First-principles data

TbCuO2 [R-3m]
functional: DFT-r2SCAN
enthalpy of formation: -2.59 eV per atom

rhombohedral Mg<sub>3</sub>Mn<sub>2</sub>Co<sub>7</sub> [R-3m]
functional: DFT-r2SCAN
enthalpy of formation: 0.05 eV per atom

tetragonal Ni<sub>4</sub>Cu<sub>3</sub>Si [I4/mmm]
functional: DFT-r2SCAN
enthalpy of formation: -0.17 eV per atom

KSrN4 [I41/amd]
functional: r2SCAN+rVV10
enthalpy of formation: -0.46 eV per atom

hexagonal NaBa<sub>3</sub>N [P6<sub>3</sub>/mmc]
functional: DFT-r2SCAN
enthalpy of formation: -0.39 eV per atom

rhombohedral Bi<sub>2</sub>SnTe<sub>4</sub> [R-3m]
functional: r2SCAN+rVV10
enthalpy of formation: -0.28 eV per atom
measured: formation enthalpy -170.5 kJ/mol (298 K, EMF)

orthorhombic SiAs<sub>2</sub>
functional: r2SCAN+D4
enthalpy of formation: -0.11 eV per atom
measured: formation enthalpy -11.1 kJ/mol (298 K, direct synthesis drop calorimetry)

HfZr3N4 [R-3m]
functional: revTPSS
enthalpy of formation: -1.86 eV per atom

hexagonal SrPd<sub>2</sub>Ag<sub>3</sub> [P6/mmm]
functional: DFT-r2SCAN
enthalpy of formation: -0.34 eV per atom

monoclinic BeP<sub>2</sub> [C2/c]
functional: r2SCAN+rVV10
enthalpy of formation: -0.40 eV per atom

monoclinic LaV<sub>3</sub>O<sub>9</sub> [P2<sub>1</sub>/m]
functional: HSE06+D3
enthalpy of formation: -2.65 eV per atom

orthorhombic VTe<sub>5</sub> [Cmcm]
functional: r2SCAN+rVV10
enthalpy of formation: -0.20 eV per atom

monoclinic CaGd<sub>2</sub>Te<sub>4</sub> [C2/m]
functional: DFT-r2SCAN
enthalpy of formation: -1.73 eV per atom

trigonal BiTiRuO<sub>6</sub> [P312]
functional: DFT-r2SCAN
enthalpy of formation: -1.91 eV per atom

rhombohedral As<sub>2</sub>Te<sub>2</sub>S [R-3m]
functional: r2SCAN+D4
enthalpy of formation: -0.03 eV per atom

trigonal BiCo<sub>2</sub>O<sub>6</sub> [P-31m]
functional: DFT-r2SCAN
enthalpy of formation: -1.10 eV per atom

tetragonal CuZn<sub>2</sub>AlSe<sub>4</sub> [I-42m]
functional: DFT-r2SCAN
enthalpy of formation: -0.80 eV per atom

kagome CsTi<sub>3</sub>Bi<sub>5</sub>
functional: DFT-r2SCAN
enthalpy of formation: -0.39 eV per atom

hexagonal CaZnSn [P6<sub>3</sub>/mmc]
functional: rev-vdW-DF2
enthalpy of formation: -0.53 eV per atom

rhombohedral LaZr<sub>4</sub>S<sub>8</sub> [R-3m]
functional: DFT-r2SCAN
enthalpy of formation: -1.98 eV per atom

cubic Zr<sub>4</sub>Ag<sub>2</sub>O [Fd-3m]
functional: DFT-r2SCAN
enthalpy of formation: -0.87 eV per atom

triclinic Cr<sub>6</sub>O<sub>11</sub> [P-1]
functional: r2SCAN+U
enthalpy of formation: -2.15 eV per atom

orthorhombic BaAg<sub>3</sub>Al<sub>5</sub> [Cmcm]
functional: DFT-r2SCAN
enthalpy of formation: -0.19 eV per atom

orthorhombic BaZrTe<sub>3</sub> [Pnma]
functional: DFT-HSE06
enthalpy of formation: -1.44 eV per atom